Computed values

formula & space group & system & method & remark & result & lab value \\
\hline
Ca$_2$GaGeAs & P2$_1$/m & Sb substituting for Ge (SbGe), 1 of 6 replaced & HSE06 & - & calculated widest DOS gap near the Fermi level E$_F$ 0.265 eV; calculated gap between the highest occupied and lowest unoccupied levels 0.000 eV & - \\
Ba$_2$Se$_3$ & Cmc2$_1$ & neutral Se self-interstitial ($\mathrm{Se_{i}}$), periodic cell with 30 atoms & HSE12 & - & calculated widest DOS gap near the Fermi level E$_F$ 2.359 eV; calculated gap between the highest occupied and lowest unoccupied levels 2.359 eV & - \\
AuPO$_4$ & C2/c & - & mBEEF & doubtful & calculated widest DOS gap near the Fermi level E$_F$ 2.288 eV & - \\
ilmenite ZnSnO$_3$ & - & Rh substituting for Zn (RhZn), 1 of 8 replaced & r²SCAN & doubtful: a missing or small moment may come from starting with too little spin, or none & calculated widest DOS gap near the Fermi level E$_F$ 1.057 eV; calculated gap between the highest occupied and lowest unoccupied levels 0.000 eV & undoped ZnSnO3 (R-3): optical gap 3.7 eV (at an unstated temperature, by optical absorption) \\
Hf$_2$MoO$_6$ & C2/m & vanadium substituting for Hf, x_V = 25% & HSE06 & doubtful & calculated widest DOS gap near the Fermi level E$_F$ 1.179 eV & - \\
Y$_5$Ru$_2$O$_{12}$ & C2/m & Rh substituting for Ru (RhRu), 1 of 4 replaced & HSE06 & - & calculated widest DOS gap near the Fermi level E$_F$ 1.655 eV; calculated gap between the highest occupied and lowest unoccupied levels 1.655 eV; M$_{tot}$ per cell 9 μ_B; maximum local spin moment 1.779 μ_B & - \\
CdZn$_4$SeTe$_4$ & Cm & neutral Te monovacancy (VTe) (site 4 of 4), periodic cell with 30 atoms & HSE06 & - & calculated widest DOS gap near the Fermi level E$_F$ 1.856 eV; calculated gap between the highest occupied and lowest unoccupied levels 1.856 eV & - \\
YSc$_2$Ga$_3$N$_6$ & C2/m & - & SCAN0 & - & calculated widest DOS gap near the Fermi level E$_F$ 3.645 eV; calculated gap between the highest occupied and lowest unoccupied levels 3.645 eV & - \\
TeOSe & P21/m & neutral O vacancy, 24-atom cell & HSE06+D3(BJ) & - & calculated widest DOS gap near the Fermi level E$_F$ 1.473 eV; calculated gap between the highest occupied and lowest unoccupied levels 1.473 eV & - \\
Pt$_2$CuS$_4$ & P2/m & Cd substituting for Cu (CdCu), 1 of 4 replaced & HSE06 & - & calculated widest DOS gap near the Fermi level E$_F$ 0.883 eV; calculated gap between the highest occupied and lowest unoccupied levels 0.000 eV & - \\
HgZn7S7Te & Pm & - & r2SCAN+SOC & - & calculated widest DOS gap near the Fermi level E$_F$ 0.889 eV; calculated gap between the highest occupied and lowest unoccupied levels 0.889 eV & - \\
Zn$_2$PBr & I$\bar{4}$2d & neutral Zn monovacancy (VZn), periodic cell with 32 atoms & HSE06 & - & calculated widest DOS gap near the Fermi level E$_F$ 2.660 eV; calculated gap between the highest occupied and lowest unoccupied levels 2.660 eV & - \\
KBiSTe & R3m & Se substituting for Te (SeTe), 1 of 7 replaced & DSH & - & calculated widest DOS gap near the Fermi level E$_F$ 2.097 eV; calculated gap between the highest occupied and lowest unoccupied levels 2.097 eV & - \\
Ag3VTe4 & Pmn21 & - & HSE06 & - & calculated widest DOS gap near the Fermi level E$_F$ 0.668 eV; calculated gap between the highest occupied and lowest unoccupied levels 0.668 eV & - \\
chalcopyrite AgGaS$_2$ & - & Al substituting for Ga (AlGa), 1 of 16 replaced & HSE06 & - & calculated widest DOS gap near the Fermi level E$_F$ 2.283 eV; calculated gap between the highest occupied and lowest unoccupied levels 2.283 eV & undoped AgGaS2 (I-42d): band gap 2.62 eV (298 K) \\
WMo$_3$Se$_4$Te$_4$ & - & two-dimensional (2D) nanosheet & HSE06 & - & calculated widest DOS gap near the Fermi level E$_F$ 1.795 eV; calculated gap between the highest occupied and lowest unoccupied levels 1.795 eV & - \\
scheelite-type CaMoO$_4$ & I4$_1$/a & Sn substituting for Ca (SnCa), 1 of 4 replaced & HLE17 & - & calculated widest DOS gap near the Fermi level E$_F$ 2.233 eV; calculated gap between the highest occupied and lowest unoccupied levels 2.233 eV & undoped CaMoO4 (I41/a): band gap 4.76 eV (single crystal, optical absorption edge) \\
B$_6$As$_5$Sb & Pm & - & HSE06 & - & calculated widest DOS gap near the Fermi level E$_F$ 1.509 eV; calculated gap between the highest occupied and lowest unoccupied levels 1.509 eV & - \\
Sr$_2$SnO$_4$ & P4$_2$/ncm & - & HSEsol & - & calculated widest DOS gap near the Fermi level E$_F$ 4.803 eV; calculated gap between the highest occupied and lowest unoccupied levels 4.803 eV & Sr2SnO4 (Cmce): optical gap 4.6 eV (roughly, at an unstated temperature, by optical absorption) \\
K$_2$LiBO$_3$ & P1 & - & WC & - & calculated widest DOS gap near the Fermi level E$_F$ 3.712 eV; calculated gap between the highest occupied and lowest unoccupied levels 3.712 eV & - \\
K$_3$NaZn$_2$Sn$_2$ & Pm & neutral K monovacancy (VK) (site 2 of 3), periodic cell with 32 atoms & r²SCAN & doubtful: the moment doesn't fit the electron count, so bands are partly filled on this k-mesh & calculated widest DOS gap near the Fermi level E$_F$ 0.243 eV; calculated gap between the highest occupied and lowest unoccupied levels 0.000 eV & - \\
HgZn$_6$S$_5$Se$_2$ & Cm & - & HSE06 & - & calculated widest DOS gap near the Fermi level E$_F$ 1.228 eV; calculated gap between the highest occupied and lowest unoccupied levels 1.228 eV & - \\
SrPb$_3$Ti$_4$O$_{12}$ & Amm2 & neutral O self-interstitial ($\mathrm{O_{i}}$), periodic cell with 40 atoms & optB88-vdW & - & calculated widest DOS gap near the Fermi level E$_F$ 1.928 eV; calculated gap between the highest occupied and lowest unoccupied levels 1.928 eV & - \\
MgSiO3 post-perovskite & Cmcm & Se substituting for Mg, 25% Se & HSE06 & - & calculated widest DOS gap near the Fermi level E$_F$ 4.761 eV; calculated gap between the highest occupied and lowest unoccupied levels 4.761 eV & undoped MgSiO3 (enstatite, Pbca): band gap 8.8 eV (300 K, normal-incidence specular reflectance) \\